Ag₃Sn (space group #221) by PBE => electronic DOS in a window of about ±0.2 eV centered on the Fermi energy 0.312 states/eV per atom, avg. Fermi velocity v_F 11.37 10⁵ m/s
ordered Si₀.₆₂₅Ge₀.₃₇₅ (space group #215) by Tersoff (force field) => atomic volume 21 A^3/atom
InGaN2 (space group Cm), -0.5% uniaxial strain along [010] by HSE06@PBE => computed minimum direct energy gap 1.338 eV; vs experimental value: In0.5Ga0.5N (alloy, wurtzite, P63mc): band gap = 1.75 eV (film, 295 K, optical absorption)
Cd₅HgS₃Se₃ (space group #156) by PBEsol => frequency of the lowest Γ-point optical mode (negative values denote imaginary frequencies) 17.88 cm^-1